DFT results

rSCAN gives Al3AsSb2 (space group P63mc) (remark: doubtful: it includes the strain energy of another functional's geometry) an E_form of -0.3 eV/atom. HSE06+D3 predicts that Na2H6PtO6 (space group P-3) has a cell length a of 5.780 angstrom, a unit-cell parameter c of 4.542 angstrom, a calculated density of 4.336 g/cm^3, an average nearest-neighbour interatomic distance of 1.222 angstrom and an average spacing between neighboring layers of 4.542 angstrom. Measurements on it find a = 5.798 Å. DFT-PBEsol gives Fe(Cu) in RuCo2Cu intermetallic (space group P4/mmm) (substituted fraction x = 1/8) (remark: doubtful) a cell length a of 3.606 angstrom, a unit-cell parameter c of 3.540 angstrom, an average bond length at the dopant site (12 nearest neighbors) of 2.515 angstrom and a ΔV/V (per-atom volumes) of -0.716 %. hybrid DFT (HSE06) gives neutral Pt(Ru) in RuRhPt6 intermetallic (space group P4/mmm) (32-atom cell, chemical potentials of the pure elements) (remark: doubtful: it includes the strain energy of another functional's geometry) a formation energy E_f of -0.2 eV. DFT (r2SCAN) predicts that Sb(In) (11-fold site) in Pd2In3 intermetallic (space group P-3m1) (substituted fraction x = 1/18) (remark: doubtful) has a near-Fermi-level density of states (DOS, window half-width ≈ 0.4 eV) of 0.288 states/eV per atom. r2SCAN+SOC predicts that neutral Pt(Si) (site 1 of 3) in Ca2PtPd3Si4 (calcium platinum palladium silicide) (space group P-4m2) (40 atoms per supercell) has a near-Fermi-level density of states (DOS, window half-width ≈ 0.4 eV) of 0.443 states/eV per atom. hybrid DFT (HSE06) predicts that BaSr2TaN3 (space group Amm2) (remark: doubtful) has a directionally averaged hole effective mass (harmonic mean) of 1.074 m_e. DFT-PBEsol predicts that neutral v(Zn) (4-fold site) in CaPd2Zn2 intermetallic (space group I4/mmm) (30-atom cell, chemical potentials of the pure elements) has a formation energy E_f of 1.2 eV. DFT-PBEsol gives Pd5In intermetallic (space group R32) a near-Fermi-level density of states (DOS, window half-width ≈ 0.4 eV) of 1.008 states/eV per atom. DFT (r2SCAN) gives Cs2PoI6 (space group Fm-3m) a cell volume per atom of 48 Å³ per atom. Experimentally, it has a volume of 45.52 Å³/atom (diffraction). rMS-RPBEl gives BaSrCdHg3 (space group R3m) (remark: doubtful: it includes the strain energy of another functional's geometry) an E_form of -0.4 eV/atom. rVV10 predicts that In2SiS2Se (space group P-1) has a softest optical mode frequency at q = 0 (negative if unstable) of 34.66 cm-1.